Bi3TiLa5 (P63/mcm); r²SCAN+rVV10; mean atomic volume: 31.6 Å³/atom
V2CaN2 (R-3m); r²SCAN; formation enthalpy: -1.01 eV per atom
Th5As6Br2 (C2); HSE; calculated energy gap: 0.00 eV
Ti7F27 (C2); r²SCANh; formation enthalpy: -3.66 eV per atom
AcCl2F (P63/mmc); optB86b-vdW; exfoliation energy per unit area: 13.9 meV/Å²
MnAsF8 (C2); r²SCAN+U+rVV10; site magnetic moment (max.): 3.13 μB; magnetization: 0.00 T; FM stabilisation energy against the most favourable competing order: -1 meV per magnetic atom
C6H8O4Se2 (P-1); r²SCAN+rVV10; formation enthalpy: -0.43 eV per atom
Ba2TiO4 (barium orthotitanate) (Fddd); an optimally tuned hybrid (PBE-based); SR exact-exchange weight from optimal tuning: 23.9 %; mean-square spread of the Wannier orbital chosen for optimal tuning: 1.55 Å²
V6O13 (hexavanadium tridecaoxide) (Cm); r²SCAN; site magnetic moment (max.): 1.31 μB; magnetization: 0.20 T; absolute spin polarisation at the Fermi level: 100 %; FM stabilisation energy against the most favourable competing order: 6 meV per magnetic atom
In4SbAs3 (P-43m); r²SCAN; net magnetization: 0.00 Bohr magnetons per atom
Sn3PdCo2Hf3 (P-62m); r²SCAN; crystallographic density Dx: 11.40 g/cm³; energy relative to competing phases: 115 meV per atom; E_coh: 5.12 eV per atom; density of states at the Fermi energy: 0.04 per eV per atom
Ir7Ta4Si6 (Im-3m); GGA-PBE; formation enthalpy: -0.51 eV per atom
IrCoCa (Imma); r²SCAN; formation enthalpy: -0.27 eV per atom
SnCaSiO5 (C2/c); r²SCAN; net magnetization: 0.00 Bohr magnetons per atom
Th3O4F4 (Cmmm); PBE0; net magnetization: 0.00 Bohr magnetons per atom
UB2C (Pmma); r²SCAN; crystallographic density Dx: 10.20 g/cm³; energy relative to competing phases: -6 meV per atom; E_coh: 6.86 eV per atom; density of states at the Fermi energy: 0.43 per eV per atom
Li2S (lithium sulphide) (P-62m); r²SCAN; mean atomic volume: 14.3 Å³/atom [expt.: Li2S (Fm-3m): volume = 15.62 Å³/atom (diffraction)]
Na2Ni3Se4 (Immm); HSE; calculated smallest valence-to-conduction band separation at the same k-point: 1.74 eV
La2Ca2N3I (R-3m); HSE; formation enthalpy: -1.29 eV per atom
SnBaSe2S (Pnma); r²SCAN+rVV10; formation enthalpy: -1.29 eV per atom
H12O20K3LiS4 (P1); r²SCAN+rVV10; crystallographic density Dx: 2.15 g/cm³; energy relative to competing phases: 36 meV per atom; E_coh: 4.02 eV per atom
ThPdCsCl7 (Pm); HSE; calculated energy gap: 2.89 eV
Be4KAsSe3 (Amm2); r²SCAN+rVV10; formation enthalpy: -0.78 eV per atom
HgPdNa2 (F-43m); r²SCAN; net magnetization: 0.00 Bohr magnetons per atom